Computed values

At the DFT (LDA) level, the (11-20) surface of In2AlAs3 in P3m1 (6.4 Å film) (remark: doubtful: it includes the strain energy of another functional's geometry) shows a surface energy of 0.72 J/m².

At the HSE06@PBE level, a 2D form of HfSSe in C2/m (3 layers thick) shows a calculated band gap of 1.26 eV.

According to revPBE, the (010) surface of TiAl2 in Cmmm (18.2 Å film) (remark: doubtful: it includes the strain energy of another functional's geometry) has a surface energy of 1.55 J/m².

According to DFT-r2SCAN, Sb substituting for Te in Cd3TeS2 in Cm (1 in 6) has a substitution energy of 2.01 eV.

At the DFT-PBE level, the (11-20) surface of LiNiOS in P3m1 (6.0 Å film) shows a work function of 4.96 eV.

At the DFT-PBE level, a 2D form of SnGeH shows a lattice constant a of 4.395 Å and a height between the outermost atoms of 7.651 Å.

At the DFT-PBEsol level, In₅Sb₄Bi(112̄0) surface in R3m (7.0 Å thin film) shows a surface energy of 0.43 J/m².

According to DFT-PBE, ordered SnSe₀.₅Te₀.₅(112̄0) surface in R3̄m (10.8 Å thin film) (remark: doubtful) has a work function of 4.28 eV.

According to PBE+D3, a neutral Ge vacancy in Ge3N4 in I-43d (28-atom cell) has a net spin moment of the cell of 4 μB and a largest spin moment on one atom of 0.693 μB.

According to PET-OMat-S+D3(BJ) (machine-learned potential), a 2D form of 4H-gallium selenide (3 layers thick) has a cleavage energy of 0.30 J/m².

At the PBE+D3(BJ) level, a 2D form of SnZrSSe₃ in Cm (layer number N = 1) shows a hole mass (harmonic mean over directions) of 0.294 m_e.

According to PBE+D3(BJ), a sheet of NbSSe in Pm (1 layer) has a cleavage energy of 0.57 J/m².

According to PBEsol+D3, ordered GaSb₀.₇₅P₀.₂₅ in P4̄3m has a density of states within about 0.4 eV of the Fermi level of 0.055 states/eV per atom.

At the DFT-PBEsol level, WHfN₂ in P6̄m2 shows a density of states within about 0.2 eV of the Fermi level of 0.165 states/eV per atom and a mean Fermi velocity of 2.624 10⁵ m/s.

At the DFT-PBEsol level, Al₄CuRh(100) surface in I422 (9.1 Å thin film) (remark: doubtful: it includes the strain energy of another functional's geometry) shows a surface energy of 1.67 J/m².

According to DFT-r2SCAN, K₃SbSe₄ (potassium tetraselenoantimonate) in R3c has a hole mass (harmonic mean over directions) of 1.313 m_e.

At the DFT-PBEsol level, Li substituting for Zn in ZnGeCSe in I212121 (12.5% Li) shows a calculated gap between filled and empty levels of 0.000 eV.

At the DFT-PBEsol level, Cu₂SrN₂(110) surface in P2/m (7.5 Å thin film) shows a work function of 3.51 eV.

In the lab, AlGa2N3 (alloy, P63mc) shows a band gap of 4.09 eV (film, photoluminescence peak). According to DFT-PBEsol, AlGa₂N₃ in P3m1 has a calculated band gap of 2.28 eV.

According to PBE+D3(BJ), a Sb-for-S substitution in demicheleite-(Cl) (bismuth sulfochloride) in Pnma (1-in-8 replacement) has a lattice constant a of 7.826 Å, a lattice constant b of 4.018 Å, a lattice constant c of 9.951 Å, a mean distance from the doped site to its 3 nearest neighbours of 2.998 Å and a change in volume per atom of 3.090 %.

At the DFT-HSE06 level, a C-for-N substitution (next to 2 B) in a sheet of AlBN₂ (1-in-16 replacement) (remark: doubtful) shows a calculated widest gap near the Fermi level of 2.600 eV and a net spin moment of the cell of 1 μB.

At the DFT-PBEsol level, ordered ZnS₀.₇₅Se₀.₂₅(112̄0) surface in P3m1 (5.7 Å thin film) shows an electron affinity of 3.51 eV.

According to PW91, B₂NP(112̄0) surface in R3m (8.6 Å thin film) has an electron affinity of 4.48 eV.

According to r²SCAN+D3(BJ), 2H-SnS2 in P-3m1 has a highest zone-centre vibration of the computed cell of 345.1 cm⁻¹.